In the lab, Pd (Fm-3m) shows a volume of 14.75 Å³/atom (diffraction). When hcp Pd (P63/mmc, No. 194) is calculated with PBEsol, the volume per atom is 15 A^3/atom.
When Al2Te3 (Imm2) is calculated with HSE06, the volume per atom is 33 A^3/atom.
When Zn3HgSe4 (Fmm2) (Aem2 order) is calculated with SevenNet-0 (machine-learned potential), the volume per atom is 25 A^3/atom.
In the lab, HgS (F-43m) shows a volume of 25.05 Å³/atom (diffraction). When HgS (P3m1, No. 156) is calculated with PET-OMat-S (machine-learned potential), the volume per atom is 27 A^3/atom.
In the lab, C4H3FeO4P (Cc) shows a volume of 14.06 Å³/atom (123 K, diffraction). When C4H3FeO4P (Cc) is calculated with SevenNet-l3i5+D3(BJ) (machine-learned potential), the volume per atom is 13 A^3/atom.
We ran MACE-MPA-0 (machine-learned potential) on Sr3Ga2Se6 (I4/mmm) and found that its volume per atom is 28 A^3/atom.
We ran PBEsol on MnCo4Al5 (P4/mmm, No. 123) (+1.5% uniaxial strain along [100]) and found that its volume per atom is 12 A^3/atom.
We ran r2SCAN on Cu8Sn (I4/mmm, No. 139) and found that its volume per atom is 13 A^3/atom.
As measured, unstrained Ni (Fm-3m) has a volume of 10.94 Å³/atom (293 K, diffraction). When hcp Ni (+1.5% uniaxial strain along [0001]) is calculated with MEAM (force field), the volume per atom is 11 A^3/atom.
When Ba3ZnN2O (P4/mmm, No. 123) is calculated with SevenNet-l3i5 (machine-learned potential), the volume per atom is 23 A^3/atom.
When PbSn2ZnS4 (P4mm) is calculated with PET-MAD-S 1.6 (machine-learned potential), the volume per atom is 24 A^3/atom.
When Nb5Ge3 (I4/mcm) (+1% biaxial strain in the (100) plane) is calculated with r2SCAN, the volume per atom is 17 A^3/atom.
We ran r2SCAN on Au2InSn (P4/mmm, No. 123) and found that its volume per atom is 21 A^3/atom.
We ran PBEsol on Rb4K8SbAsBi2 (Imm2, No. 44) (at 4 GPa) and found that its volume per atom is 34 A^3/atom.
When W5Mn3 (I4/mmm, No. 139) is calculated with HSE06 (remark: doubtful), the volume per atom is 15 A^3/atom.
We ran PET-OMat-S (machine-learned potential) on TiNb4Mo (F-43m, No. 216) and found that its volume per atom is 19 A^3/atom.